{"compound": "Bi2Mg4O9", "space_group": "P-3c1", "system": "temperature: 300, grain: 20", "method": "DFT (PBEsol)", "κ_lat,c (300 K, BTE, PBEsol) [W/(m·K)]": 8.43}
{"compound": "Pb2Pr4I3", "space_group": "P-3m1", "method": "rev-vdW-DF2", "formation enthalpy [eV per atom]": -1.0}
{"compound": "pyrite-type PdN2", "space_group": "Pa-3", "system": "(302) surface", "method": "r2SCAN meta-GGA", "remark": "perhaps lowered by a distortion", "specific surface energy [J/m²]": 0.5}
{"compound": "TmFe₅B₂", "space_group": "No. 71", "method": "r2SCAN, for the best-conducting or the mean polarisation", "remark": "above a zero of ε1 at 0.88 eV that is too damped to count", "energy ħω_pl of the lowest plasma resonance (highest-conductivity or mean polarisation) [eV]": 18.78}
{"compound": "SmMg₂Ga₄ (001) surface", "space_group": "No. 71", "method": "r2SCAN meta-GGA", "specific surface energy [J/m²]": 0.8}
{"compound": "TiV₂C", "space_group": "No. 65", "method": "r2SCAN, for the best-conducting or the mean polarisation", "remark": "above a zero of ε1 at 1.28 eV that is too damped to count", "energy ħω_pl of the lowest plasma resonance (highest-conductivity or mean polarisation) [eV]": 10.39}
{"compound": "ScAsO₃", "space_group": "No. 62", "method": "r2SCAN meta-GGA", "remark": "without LO-TO splitting", "highest optical phonon frequency at Γ [cm^-1]": 675}
{"compound": "MgBe2Se3", "space_group": "Cmc21", "system": "(110) surface", "method": "r2SCAN meta-GGA", "specific surface energy [J/m²]": 0.5}
{"compound": "Co₃Si", "space_group": "No. 194", "method": "r2SCAN meta-GGA", "highest magnetic moment on any atom [μ_B]": 1.43, "magnetisation μ0M [T]": 1.09, "abs(P(EF)) [%]": 28, "E(lowest non-FM order) − E(FM) [meV per magnetic atom]": 15}
{"compound": "Pr₅Co₁₉B₆", "space_group": "No. 191", "method": "r2SCAN meta-GGA", "remark": "4f moments left out; the magnetic order is undecided", "highest magnetic moment on any atom [μ_B]": 1.94, "magnetisation μ0M [T]": 0.58, "abs(P(EF)) [%]": 45, "experiment": "saturation moment per atom = 0.79 μB (saturation magnetization)"}
{"compound": "Rb₂PtAs₂", "space_group": "No. 63", "method": "a learned potential, harmonic, on a structure that the potential relaxed and DFT didn't", "lowest Γ-point optical phonon frequency from a machine-learned potential (negative if imaginary) [cm^-1]": 41, "MLIP highest zone-center phonon frequency without the non-analytical correction [cm^-1]": 288, "lowest phonon frequency at cell-doubling wavevectors from a machine-learning potential (negative if imaginary) [cm^-1]": 26, "MLIP minimum phonon frequency ω_min (negative if imaginary, otherwise 0) [cm^-1]": 0, "MLIP maximum phonon frequency [cm^-1]": 289, "⟨ωph⟩ (ML potential) [cm^-1]": 109}
{"compound": "CdGaPS", "space_group": "No. 160", "method": "Boltzmann equation in r2SCAN", "r2SCAN BTE coherent share of κ_lat at room temperature [%]": 0.00, "ratio of κL in the most conductive direction to that in the least conductive at room temperature (Boltzmann transport, r²SCAN)": 1.29, "r2SCAN BTE phonon thermal conductivity κph in the direction of poorest heat conduction at room temperature [W/(m·K)]": 15.89, "average phonon linewidth-to-frequency ratio at room temperature from the Boltzmann transport equation with r2SCAN [%]": 0.70, "average κL (r2SCAN, 300 K) [W/(m·K)]": 19.0}
{"compound": "MgMo₂O₄", "space_group": "No. 227", "method": "r2SCAN+U", "ρ_calc [g/cm3]": 5.49, "formation energy with respect to competing phases [meV atom⁻¹]": -4}
{"compound": "V₂GaC", "space_group": "No. 194", "method": "r2SCAN meta-GGA", "bulk modulus [GPa]": 189}
{"compound": "ordered SnSe₀.₅S₀.₅", "space_group": "No. 14", "method": "r2SCAN+rVV10", "shear modulus of elasticity [GPa]": 20, "Young's modulus [GPa]": 50}
{"compound": "monoclinic silicon diphosphate", "method": "r2SCAN+rVV10", "magnetization M [μB per atom]": 0.0}